Simulation summary

formula  space group  case  method  remark  result  experiment
galena (PbS)  Fm-3m  Mg substituting for Pb, 12.5% Mg  r²SCAN  -  calculated largest Eg near the Fermi energy 0.628 eV; calculated occupied-unoccupied gap 0.628 eV  undoped PbS (Fm-3m): band gap = 0.4 eV (298 K)
Bi3SbS2Te4  P1  neutral V_Te center (next to 1 Bi and 2 Sb), 30-atom cell  HSE06+D3(BJ)  -  calculated largest Eg near the Fermi energy 0.867 eV; calculated occupied-unoccupied gap 0.867 eV  -
ZrO2  P42/nmc  Ru_Zr center, 1 in 16  GGA-PBEsol  doubtful  calculated largest Eg near the Fermi energy 1.009 eV  undoped ZrO2 (tetragonal, P42/nmc): band gap = 5.8 eV
LiAlPb2O6  R3  -  M06-2X  -  calculated largest Eg near the Fermi energy 4.996 eV; calculated occupied-unoccupied gap 4.996 eV  -
Mg3Nb2O8  C2/m  S_O center (next to 1 Nb), 1 in 16  GGA-PBEsol  -  calculated largest Eg near the Fermi energy 2.308 eV; calculated occupied-unoccupied gap 2.308 eV  -
ordered Mg0.375Cd0.125Zn0.5O  C2  Ni_Zn center (site 1 of 3), 1 in 8  r²SCAN  -  calculated largest Eg near the Fermi energy 0.882 eV; calculated occupied-unoccupied gap 0.882 eV  -
Li2HfTeO6  R3  neutral V_Hf center, 70-atom cell  DSH  doubtful  calculated largest Eg near the Fermi energy 2.208 eV  undoped Li2HfTeO6 (R3): band gap = 3.98 eV (powder)
SrLa2S2F4  I4/mmm  -  mTASK  -  calculated largest Eg near the Fermi energy 3.265 eV; calculated occupied-unoccupied gap 3.265 eV  -
Ba2SrTi3O9  Cm  Ca_Ba center, 1 in 4  optB88-vdW  -  calculated largest Eg near the Fermi energy 1.955 eV; calculated occupied-unoccupied gap 1.955 eV  -
Sr2SbSnAs  P-1  Se substituting for As, 1 in 6  HSE  -  calculated largest Eg near the Fermi energy 0.608 eV; calculated occupied-unoccupied gap 0.000 eV  -
Sr3Sc2Cu2O5Se2  I4/mmm  -  GW (G₀W₀@PBEsol)  -  calculated largest Eg near the Fermi energy 2.498 eV; calculated occupied-unoccupied gap 2.498 eV  band gap = 2.9 eV
MgZn2Se3  I-4m2  -  HSE  -  calculated largest Eg near the Fermi energy 2.752 eV; calculated occupied-unoccupied gap 2.752 eV  -
ordered In0.875Ga0.125Se0.75S0.25  P3m1  neutral V_S center (site 2 of 2), 48-atom cell  GW (G₀W₀@PBEsol)  -  calculated largest Eg near the Fermi energy 0.986 eV; calculated occupied-unoccupied gap 0.986 eV  -
K2Li2HfSe4  C2/m  neutral V_Se center (3-fold site), 27-atom cell  HSE  -  calculated largest Eg near the Fermi energy 1.999 eV; calculated occupied-unoccupied gap 0.486 eV  -
SbAsTe3  Pnma  P substituting for As, 1 in 8  r²SCANh  -  calculated largest Eg near the Fermi energy 0.760 eV; calculated occupied-unoccupied gap 0.760 eV  -
CsNaTiO3  Cmcm  S_O center (6-fold site), 1 in 18  r²SCAN+D3(BJ)-ATM  doubtful: it relaxed to a cell whose proportions differ from the given one's by over 8%  calculated largest Eg near the Fermi energy 3.364 eV; calculated occupied-unoccupied gap 3.364 eV  -
NbOI3  C2  -  HSE  -  calculated largest Eg near the Fermi energy 1.524 eV; calculated occupied-unoccupied gap 1.524 eV  -
Ba3Ga3Si2NbO14  P321  Sb_Si center, 1 in 4  GGA-PBEsol  -  calculated largest Eg near the Fermi energy 2.430 eV; calculated occupied-unoccupied gap 0.248 eV  -
stannite Cu2CdSiTe4  I-42m  Ta_Cd center, 20% Ta  HSE  doubtful  calculated largest Eg near the Fermi energy 0.452 eV; calculated occupied-unoccupied gap 0.452 eV  -
ScZn3AlO6  R3m  neutral Al_Zn center (site 2 of 3), 33-atom cell  r²SCAN+rVV10  -  calculated largest Eg near the Fermi energy 2.612 eV; calculated occupied-unoccupied gap 0.000 eV  -
ordered Ge0.5Si0.5O2  Pc  -  HSE06@PBE  -  calculated largest Eg near the Fermi energy 6.350 eV; calculated occupied-unoccupied gap 6.350 eV  -
ordered In0.25Ga0.5Al0.25Sb  C2  Cd_In center, 1 in 6  HSE  -  calculated largest Eg near the Fermi energy 0.634 eV; calculated occupied-unoccupied gap 0.000 eV  -
chalcopyrite CuInS2  I-42d  Tl substituting for In, 10% Tl  HSE  -  calculated largest Eg near the Fermi energy 1.134 eV; calculated occupied-unoccupied gap 1.134 eV  undoped CuInS2 (I-42d): band gap = 1.5 eV (optical absorption and thermoreflectance)
Ga3AlPSb3  Amm2  Ge substituting for Sb (next to 4 Ga), 1 in 12  HSE  -  calculated largest Eg near the Fermi energy 0.556 eV; calculated occupied-unoccupied gap 0.000 eV  -
Cu2CdGeTe4  I-42m  Se substituting for Cd, 1 in 4  HSE  -  calculated largest Eg near the Fermi energy 0.800 eV; calculated occupied-unoccupied gap 0.800 eV  -
hexagonal InGaO3  P63/mmc  -  r²SCAN0  -  calculated largest Eg near the Fermi energy 4.375 eV; calculated occupied-unoccupied gap 4.375 eV  InGaO3 (β-Ga2O3 type, C2/m): band gap = 3.3 eV (approximate)
Ca6Sn2O  Fm-3m  Pb substituting for Sn, 1 in 8  DD-RSH-CAM  -  calculated largest Eg near the Fermi energy 0.593 eV; calculated occupied-unoccupied gap 0.593 eV  -
ordered In0.125Al0.875As0.875Sb0.125  Cm  neutral V_As center (site 7 of 7), 48-atom cell  PBEsol+D3(BJ)  -  calculated largest Eg near the Fermi energy 0.384 eV; calculated occupied-unoccupied gap 0.000 eV  -
Ga3PAs2  C2221  neutral As-on-P antisite, 24-atom cell  mBEEF  -  calculated largest Eg near the Fermi energy 1.313 eV; calculated occupied-unoccupied gap 1.313 eV  -
CaSnO3  R-3  Mo_Ca center, 1 in 8  DSH  doubtful: the moment doesn't fit the electron count, so bands are partly filled on this k-mesh  calculated largest Eg near the Fermi energy 2.966 eV; calculated occupied-unoccupied gap 0.000 eV; total spin magnetic moment of the cell 3 μ_B; highest spin moment of any atom 2.106 μ_B  undoped CaSnO3 (R-3): band gap = 4.4 eV (powder, optical absorption)
Cs2Li2HfSe4  C222  neutral Hf_i center, 36-atom cell  DD-RSH-CAM  -  calculated largest Eg near the Fermi energy 2.431 eV; calculated occupied-unoccupied gap 1.649 eV  -
Cu2ZnSiS2Te2  C2  -  GGA-PBEsol  -  calculated largest Eg near the Fermi energy 0.726 eV; calculated occupied-unoccupied gap 0.726 eV  -